First-principles data

[HSE06@PBE] GeO2 (space group Cc): calculated E_g = 5.17 eV; vs measured: GeO2 (rutile, P42/mnm): band gap = 4.68 eV (10 K, optical absorption)
[GGA-PBE] cotunnite-type BaF2: CBM effective mass = 0.78 m0
[WC] HfN (space group Fm-3m), on the lattice of InN: electronic density of states near the Fermi level (within about 0.2 eV) = 0.339 states/eV per atom, mean Fermi speed = 10.04 10⁵ m/s
[GGA-PBE] alpha-Zn3P2, -3% uniaxial strain along [110], other dimensions held (remark: doubtful: the gap is so narrow that the bands may be inverted): CBM effective mass = 0.19 m0